{"formula": "MnNiAsBr", "sg": "P3m1", "case": "under 4 GPa", "xc": "SevenNet-l3i5 (machine-learned potential)", "remark": "doubtful: it relaxed to a cell whose proportions differ from the given one's by over 8%", "atomic volume [Å3/atom]": 16.5}
{"formula": "Mg2Zn5O7", "sg": "Cm", "case": "(001) plane strained biaxially by -1.2%", "xc": "rigid-ion Morse (force field)", "atomic volume [Å3/atom]": 11.6}
{"formula": "gamma-TeO2", "case": "(100) plane strained biaxially by +1%", "observed": "unstrained TeO2 (P212121): volume 15.23 Å³/atom (diffraction)", "xc": "PBE", "atomic volume [Å3/atom]": 17.1}
{"formula": "FeAs4", "sg": "C2/c", "case": "(100) plane strained biaxially by +1.5%", "xc": "SevenNet-l3i5 (machine-learned potential)", "atomic volume [Å3/atom]": 18.9}
{"formula": "TiO2", "sg": "P3121", "case": "-0.8% uniaxial strain parallel to [1-100]", "observed": "unstrained TiO2 (P42/mnm): volume 10.38 Å³/atom (diffraction)", "xc": "GFN1-xTB (tight binding)", "atomic volume [Å3/atom]": 17.0}
{"formula": "ScVZn2", "sg": "P4/mmm", "xc": "PBEsol", "atomic volume [Å3/atom]": 15.7}
{"formula": "YGaS3", "sg": "R3c", "case": "under 0.5 GPa", "xc": "PBEsol", "atomic volume [Å3/atom]": 23.7}
{"formula": "half-Heusler ZrPdSn", "case": "(111) plane strained biaxially by -0.75%", "observed": "unstrained ZrPdSn (F-43m): volume 21.05 Å³/atom (diffraction)", "xc": "PBEsol", "atomic volume [Å3/atom]": 20.7}
{"formula": "BaPbTi2O6", "sg": "P4/mmm", "case": "(110) plane strained biaxially by +2%", "xc": "PBEsol", "atomic volume [Å3/atom]": 12.7}
{"formula": "La2ScAlO6", "sg": "R-3", "case": "(0001) plane strained biaxially by -2%", "xc": "PBEsol", "atomic volume [Å3/atom]": 11.6}
{"formula": "Hf4ZrN5", "sg": "R-3m", "case": "+2% biaxial strain in the (010) plane", "xc": "AM05", "atomic volume [Å3/atom]": 11.8}
{"formula": "MnCoAl2", "sg": "P4/mmm", "xc": "MACE-MPA-0 (machine-learned potential)", "atomic volume [Å3/atom]": 12.4}
{"formula": "Sc2In3BN6", "sg": "Cm", "xc": "PBE", "atomic volume [Å3/atom]": 13.8}
{"formula": "Zr4ZnGeC2", "sg": "P-6m2", "case": "+1.2% uniaxial strain along [11-20]", "xc": "PBE", "atomic volume [Å3/atom]": 17.0}
{"formula": "Ge2N2O", "sg": "Cmc21", "observed": "volume 13.68 Å³/atom (diffraction)", "xc": "PBEsol", "atomic volume [Å3/atom]": 13.8}
{"formula": "B2NP", "sg": "P-6m2", "xc": "LDA", "atomic volume [Å3/atom]": 11.8}
{"formula": "HfSiO4", "sg": "F-43m", "case": "-1.2% uniaxial strain parallel to [111]", "observed": "unstrained HfSiO4 (I41/amd): volume 10.73 Å³/atom (diffraction)", "xc": "PBEsol", "atomic volume [Å3/atom]": 22.9}
{"formula": "Fe3Pt2Ni5", "sg": "C2/m", "case": "(001) plane strained biaxially by +3%", "xc": "EAM (force field)", "atomic volume [Å3/atom]": 11.6}
{"formula": "ordered Cd0.5Zn0.5Te", "sg": "P3m1", "xc": "bond-order (force field)", "atomic volume [Å3/atom]": 30.7}
{"formula": "dhcp Au", "observed": "Au (Fm-3m): volume 16.96 Å³/atom (diffraction)", "xc": "EAM (force field)", "atomic volume [Å3/atom]": 17.0}
{"formula": "Cd7S6Se", "sg": "R3m", "xc": "PW91", "atomic volume [Å3/atom]": 26.8}
{"formula": "In3Al3N4As2", "sg": "P3m1", "xc": "r2SCAN", "atomic volume [Å3/atom]": 16.8}
{"formula": "In3Ga2P3As2", "sg": "R3m", "case": "under 2 GPa", "xc": "PBE", "atomic volume [Å3/atom]": 24.8}
{"formula": "Co6HgSn", "sg": "R-3m", "xc": "SevenNet-l3i5 (machine-learned potential)", "atomic volume [Å3/atom]": 13.1}
{"formula": "rock-salt ZnSe", "observed": "ZnSe (F-43m): volume 22.76 Å³/atom (diffraction)", "xc": "r²SCAN+D3(BJ)", "atomic volume [Å3/atom]": 18.4}
{"formula": "Heusler MgNi2In", "case": "(001) plane strained biaxially by +0.75%", "xc": "AM05", "atomic volume [Å3/atom]": 14.2}
{"formula": "B2 ErZn", "case": "-2% uniaxial strain parallel to [110]", "xc": "PBEsol", "atomic volume [Å3/atom]": 21.3}
{"formula": "LiMg2", "sg": "P-3m1", "xc": "LDA", "atomic volume [Å3/atom]": 20.7}
{"formula": "KBiZr2O6", "sg": "Pmm2", "case": "under 2.5 GPa", "xc": "PBE", "atomic volume [Å3/atom]": 14.5}
{"formula": "TaSn", "sg": "P63/mmc", "xc": "PBEsol", "atomic volume [Å3/atom]": 25.9}
{"formula": "A-type Lu2O3", "sg": "P-3m1", "observed": "Lu2O3 (I213): volume 13.94 Å³/atom (diffraction)", "xc": "PET-OMat-S (machine-learned potential)", "atomic volume [Å3/atom]": 12.7}
{"formula": "Mo2Ta2CN3", "sg": "P3m1", "xc": "PBE", "atomic volume [Å3/atom]": 10.7}